## B11 TiAg [P4/nmm]
r²SCAN results
mean atomic volume: 16.9 A^3/atom
measured: TiAg (P4/mmm): volume = 17.17 Å³/atom (diffraction)

## rhombohedral Sr6ScAlB6O18 [R-3], temperature: 300
HSE06 results
c-axis lattice thermal conductivity at 300 K from the Boltzmann transport equation with HSE06: 2.96 W/m-K

## sulvanite-type NbCu3Te4
phonons at Γ and the response to a field (r2SCAN+rVV10) results
static permittivity entered in the AMSET transport calculation: 9.8
ħω_po: 17 meV

## trigonal Ti2HfN3 [P-3m1]
r²SCAN results
modulus of elasticity in shear: 186 GPa
elastic modulus (E): 456 GPa